Relaxed structures from a DFT study of interstitial B in InSb (F-43m)

They can include metastable forms and reference structures, such as a clean host or a free molecule. Learned potentials proposed many of the starting structures, and made any amorphous part.

A periodic cell (BIn27Sb27, atomic moments summing to 0.5 μB), relaxed in r2SCAN+rVV10 with forces of up to 0.19 eV/Å left:
55
Lattice="9.7811 0 -9.7811 0 9.7811 -9.7811 9.7811 9.7811 0" pbc="T T T"
In 16.478 16.431 -19.473
Sb 14.69 14.638 -18.036
Sb 11.295 11.114 -17.88
Sb 18.18 18.049 -17.698
In 9.709 6.38 -16.023
Sb 14.789 17.889 -14.871
Sb 11.442 14.52 -14.834
Sb 11.478 8.111 -14.612
Sb 8.14 11.445 -14.571
Sb 14.665 11.496 -14.62
Sb 17.76 14.604 -14.534
In 9.844 9.783 -13.036
In 6.524 13.111 -12.957
In 13.09 6.525 -12.921
In 13.13 13.187 -12.948
In 16.143 16.28 -12.939
Sb 11.785 17.641 -11.875
Sb 8.158 8.133 -11.473
Sb 4.881 11.36 -11.459
Sb 17.846 11.54 -11.504
Sb 11.407 4.853 -11.366
Sb 14.763 8.191 -11.359
Sb 11.445 11.461 -11.428
Sb 8.214 14.754 -11.408
Sb 14.398 14.972 -11.188
In 16.165 13.218 -9.886
In 9.745 6.519 -9.787
In 6.51 9.727 -9.832
In 13.051 9.816 -9.794
In 3.189 12.877 -9.787
In 9.768 13.034 -9.797
In 2.191 7.437 -9.052
B 0.608 9.062 -8.572
Sb 8.125 4.868 -8.173
Sb 4.842 8.082 -8.234
Sb 11.422 8.144 -8.205
Sb 8.108 11.39 -8.202
Sb 14.686 11.479 -8.207
Sb 11.274 14.678 -8.057
In 6.571 0.143 -6.555
In 9.702 3.148 -6.595
In 3.296 3.327 -6.559
In 13.043 6.471 -6.61
In 9.779 9.776 -6.601
In 6.497 13.029 -6.561
In 6.468 6.486 -6.548
In 3.42 9.744 -6.425
Sb 8.137 8.146 -4.98
Sb 11.407 11.438 -4.997
Sb 4.88 4.903 -4.841
In 13.206 9.83 -3.56
In 9.789 6.404 -3.496
In 0.04 3.281 -3.312
In 6.532 9.787 -3.331
In 9.937 9.67 -1.004

A periodic cell (BIn27Sb27, net moment 1 μB), relaxed in HSE06 with forces of up to 0.11 eV/Å left:
55
Lattice="9.7811 0 -9.7811 0 9.7811 -9.7811 9.7811 9.7811 0" pbc="T T T"
In 16.478 16.422 -19.481
Sb 14.687 14.641 -18.034
Sb 11.297 11.111 -17.872
Sb 18.186 18.047 -17.706
In 9.723 6.384 -16.038
Sb 11.448 14.531 -14.814
Sb 14.781 17.881 -14.848
Sb 11.469 8.12 -14.612
Sb 8.146 11.442 -14.58
Sb 14.667 11.493 -14.625
Sb 17.775 14.612 -14.552
In 9.834 9.78 -13.024
In 6.524 13.105 -12.966
In 13.086 6.523 -12.931
In 13.14 13.184 -12.943
In 16.145 16.26 -12.934
Sb 11.761 17.658 -11.872
Sb 8.143 8.129 -11.462
Sb 4.882 11.36 -11.462
Sb 17.842 11.539 -11.515
Sb 11.408 4.85 -11.369
Sb 14.756 8.184 -11.359
Sb 11.445 11.465 -11.427
Sb 8.214 14.743 -11.413
Sb 14.39 14.978 -11.184
In 16.157 13.216 -9.891
In 9.745 6.516 -9.79
In 6.504 9.731 -9.825
In 13.054 9.82 -9.794
In 3.192 12.875 -9.791
In 9.775 13.039 -9.792
In 2.208 7.438 -9.062
B 0.62 9.054 -8.574
Sb 8.119 4.866 -8.178
Sb 4.841 8.09 -8.228
Sb 11.426 8.142 -8.208
Sb 8.114 11.394 -8.204
Sb 14.689 11.48 -8.197
Sb 11.287 14.688 -8.067
In 9.711 3.158 -6.591
In 3.289 3.33 -6.558
In 6.465 6.49 -6.554
In 13.045 6.473 -6.605
In 9.782 9.775 -6.601
In 6.5 13.03 -6.565
In 6.569 0.128 -6.548
In 3.42 9.74 -6.422
Sb 8.135 8.147 -4.982
Sb 11.408 11.437 -4.993
Sb 4.884 4.902 -4.848
In 13.199 9.827 -3.55
In 9.784 6.41 -3.49
In 0.038 3.283 -3.317
In 6.525 9.779 -3.333
In 9.934 9.687 -0.991

A periodic cell (BIn27Sb27, net moment 1 μB), relaxed in HSE06 with forces of up to 0.16 eV/Å left:
55
Lattice="9.7811 0 -9.7811 0 9.7811 -9.7811 9.7811 9.7811 0" pbc="T T T"
Sb 11.148 11.105 -18.289
Sb 14.419 14.448 -17.871
Sb 17.08 17.314 -17.135
In 16.277 13.022 -16.277
In 9.736 6.418 -16.114
Sb 11.391 8.193 -14.697
Sb 14.657 11.341 -14.671
Sb 11.383 14.642 -14.725
Sb 8.202 11.528 -14.637
Sb 14.66 17.947 -14.629
Sb 17.924 14.511 -14.528
In 13.057 6.58 -13.077
In 13.079 13.081 -13.082
In 6.536 6.513 -13.03
In 9.801 9.834 -13.04
In 6.735 13.314 -12.957
Sb 5.027 11.59 -11.458
Sb 11.479 18.339 -11.46
Sb 11.449 4.919 -11.443
Sb 8.172 8.185 -11.436
Sb 14.657 8.222 -11.417
Sb 11.41 11.506 -11.424
Sb 14.707 14.657 -11.39
Sb 18.278 11.172 -11.231
Sb 8.301 15.044 -11.241
In 3.268 6.693 -9.886
In 6.692 3.195 -9.804
In 9.834 6.569 -9.82
In 6.565 9.871 -9.836
In 13.031 9.862 -9.79
In 9.813 13.153 -9.765
In 15.908 6.344 -9.74
In 9.052 17.684 -9.448
Sb 8.204 4.939 -8.192
Sb 4.951 8.219 -8.21
Sb 11.444 8.194 -8.163
Sb 8.177 11.495 -8.179
Sb 14.68 11.512 -8.191
Sb 11.418 14.859 -8.188
In 9.8 3.166 -6.691
In 3.193 9.79 -6.658
In 3.322 3.461 -6.587
In 6.575 6.597 -6.565
In 9.852 9.893 -6.564
In 13.022 6.54 -6.494
In 6.427 0.216 -6.386
Sb 8.222 8.234 -4.96
Sb 11.515 11.541 -4.983
Sb 4.98 4.996 -4.888
In 3.418 0.205 -3.337
In 9.934 6.712 -3.306
In 0.076 3.157 -3.187
In 6.651 9.8 -3.216
B 10.073 9.816 -0.363
In 3.115 3.094 -0.06

A periodic cell (BIn27Sb27, net moment 1 μB), relaxed in DD-RSH-CAM:
55
Lattice="9.7811 0 -9.7811 0 9.7811 -9.7811 9.7811 9.7811 0" pbc="T T T"
In 16.483 16.428 -19.472
Sb 14.686 14.642 -18.043
Sb 11.29 11.109 -17.878
Sb 18.186 18.055 -17.704
In 9.72 6.38 -16.038
Sb 14.786 17.876 -14.851
Sb 11.451 14.523 -14.814
Sb 11.473 8.119 -14.62
Sb 8.145 11.445 -14.573
Sb 14.662 11.499 -14.623
Sb 17.765 14.61 -14.546
In 9.839 9.779 -13.027
In 6.523 13.108 -12.959
In 13.085 6.525 -12.927
In 13.148 13.199 -12.93
In 16.131 16.255 -12.922
Sb 11.786 17.639 -11.881
Sb 8.143 8.127 -11.468
Sb 4.879 11.361 -11.46
Sb 17.843 11.54 -11.503
Sb 11.41 4.849 -11.364
Sb 14.76 8.183 -11.355
Sb 11.449 11.468 -11.431
Sb 8.214 14.751 -11.409
Sb 14.355 15.012 -11.15
In 16.145 13.23 -9.901
In 9.744 6.516 -9.79
In 6.506 9.729 -9.828
In 13.054 9.819 -9.796
In 3.187 12.87 -9.785
In 9.774 13.037 -9.796
In 2.213 7.428 -9.069
B 0.625 9.047 -8.575
Sb 8.116 4.865 -8.181
Sb 4.847 8.077 -8.242
Sb 11.428 8.141 -8.208
Sb 8.113 11.393 -8.206
Sb 14.69 11.484 -8.205
Sb 11.289 14.68 -8.07
In 9.708 3.157 -6.593
In 3.293 3.329 -6.559
In 6.465 6.488 -6.553
In 13.046 6.469 -6.606
In 9.782 9.775 -6.602
In 6.497 13.031 -6.569
In 6.566 0.134 -6.548
In 3.426 9.739 -6.433
Sb 8.134 8.147 -4.981
Sb 11.407 11.439 -4.994
Sb 4.883 4.903 -4.845
In 13.203 9.827 -3.555
In 9.787 6.408 -3.492
In 0.038 3.283 -3.314
In 6.526 9.783 -3.331
In 9.943 9.675 -0.998

A periodic cell (BIn27Sb27, net moment 1 μB), relaxed in DD-RSH-CAM:
55
Lattice="9.7811 0 -9.7811 0 9.7811 -9.7811 9.7811 9.7811 0" pbc="T T T"
Sb 11.133 11.089 -18.289
Sb 14.402 14.434 -17.863
Sb 17.052 17.294 -17.119
In 16.277 13.024 -16.277
In 9.729 6.42 -16.106
Sb 11.393 8.197 -14.699
Sb 14.659 11.336 -14.67
Sb 11.38 14.637 -14.731
Sb 8.207 11.532 -14.634
Sb 14.663 17.948 -14.628
Sb 17.924 14.503 -14.52
In 13.061 6.586 -13.078
In 13.081 13.083 -13.085
In 6.536 6.511 -13.03
In 9.803 9.832 -13.039
In 6.748 13.326 -12.956
Sb 5.039 11.605 -11.454
Sb 11.481 18.349 -11.466
Sb 11.45 4.923 -11.443
Sb 8.171 8.184 -11.438
Sb 14.662 8.226 -11.416
Sb 11.41 11.508 -11.426
Sb 14.71 14.653 -11.386
Sb 18.282 11.161 -11.218
Sb 8.308 15.053 -11.238
In 3.269 6.699 -9.898
In 6.698 3.191 -9.808
In 9.834 6.57 -9.819
In 6.566 9.87 -9.837
In 13.03 9.863 -9.792
In 9.813 13.152 -9.767
In 15.893 6.33 -9.741
In 9.052 17.655 -9.436
Sb 8.204 4.939 -8.191
Sb 4.951 8.22 -8.213
Sb 11.446 8.195 -8.164
Sb 8.177 11.497 -8.179
Sb 14.676 11.518 -8.196
Sb 11.41 14.877 -8.197
In 9.804 3.161 -6.697
In 3.192 9.796 -6.662
In 3.32 3.476 -6.597
In 6.575 6.598 -6.564
In 9.854 9.895 -6.566
In 13.022 6.543 -6.491
In 6.431 0.225 -6.392
Sb 8.226 8.234 -4.96
Sb 11.516 11.549 -4.992
Sb 4.982 4.995 -4.886
In 3.429 0.222 -3.341
In 9.945 6.713 -3.309
In 0.079 3.149 -3.179
In 6.657 9.803 -3.213
B 10.066 9.796 -0.356
In 3.102 3.084 -0.061
